Simulation summary

[SevenNet-l3i5 (machine-learned potential)] HfZrO4 (space group P21/c): relative energy E_rel (reference: I41/a structure) = -9.66 meV per atom
[r²SCAN] Al₂BN₃ (space group P3m1), at 2 GPa: volume = 8.9 Å³/atom
[GGA-PBE] Ba₂TiTaO₆ (space group P4/mmm), -0.75% biaxial strain in the (001) plane: volume = 13.4 Å³/atom
[PBE+D2] Al₄P₃As (space group Amm2): conduction-band effective mass = 0.31 m0
[PBE+U] CdNiCr₃O₈ (space group R3̄m): enthalpy of formation = -1.73 eV/atom
[DFT-LDA] Lu₂InGaO₆ (space group P3̄m1): enthalpy of formation = -2.80 eV/atom
[SevenNet-l3i5+D3(BJ) (machine-learned potential)] TiSiS₄ (space group P4̄m2): frequency of the lowest Γ-point optical mode (negative values denote imaginary frequencies) = 36.29 1/cm
[GGA-PBE] Co3CdN (space group Pm-3m): volume = 11.4 Å³/atom [measured: volume 11.34 Å³/atom (diffraction)]
[GGA-PBE] Cd₂SeS (space group Pmn2₁), +1.5% biaxial strain in the (001) plane, other dimensions held: conduction-band effective mass = 0.08 m0
[rigid-ion Morse (force field)] MgSiO3 (space group C2/m), +1.5% biaxial strain in the (001) plane: E_strain = 4.185 meV per atom, average of the two in-plane principal stresses (tension taken as positive) = 4.275 GPa
[PET-MAD-S 1.6 (machine-learned potential)] InGaN₂ (space group P3m1): volume = 13.4 Å³/atom
[TPSS] CSi₇ (space group P4̄3m): volume = 17.4 Å³/atom